Computed values

crystal; symmetry; case; theory; computed energy band gap [eV]; experiment
triclinic C14H16Ag2N6O8; P-1, triclinic; at 4 GPa; LDA; 2.30; -
trigonal ZrP2O6H2; P-3m1, trigonal; -0.8% biaxial strain in the (0001) plane; r²SCANh; 6.02; -
rhombohedral Cu3Sr; R-3m, rhombohedral; -; HSE12s; 0.00; -
orthorhombic Nb2SbO7F; Cmmm, orthorhombic; -; TASK; 2.63; -
rhombohedral ordered AlP0.8Sb0.2; R3m, rhombohedral; +1.5% uniaxial strain along [0001]; PBEsol; 0.00; -
monoclinic Co2FeGe4; C2/m, monoclinic; +1.6% biaxial strain in the (001) plane; BEEF-vdW; 0.00; -
monoclinic CoHf4Se8; C2/m, monoclinic; -; HSE06; 0.00; -
trigonal MnHfTe4; P-3m1, trigonal; -; MGGAC; 0.00; -
monoclinic VP4; C2/c, monoclinic; +0.5% biaxial strain in the (100) plane; LDA; 0.00; -
orthorhombic BeSiN2; Pna21, orthorhombic; -0.75% biaxial strain in the (001) plane; HSE06; 6.46; -
BaTiSb2; Cmcm; -; LDA; 0.00; -
CdZn3O4; R-3m; -1% biaxial strain in the (0001) plane; LDA (VWN); 0.34; CdZn3O4 (alloy, P63mc): band gap 2.46 eV (film, near-band-edge luminescence)
tetragonal NbTiSc2Ge2; P-4m2, tetragonal; +1.5% biaxial strain in the (001) plane; OFR2; 0.00; -
orthorhombic PbSrPI; Pmm2, orthorhombic; -; HSE06; 0.67; -
triclinic Cd6Zn4SeSTe8; P1, triclinic; -; sX-LDA; 1.32; -
cubic PtRhScCd; F-43m, cubic; -; LDA; 0.00; -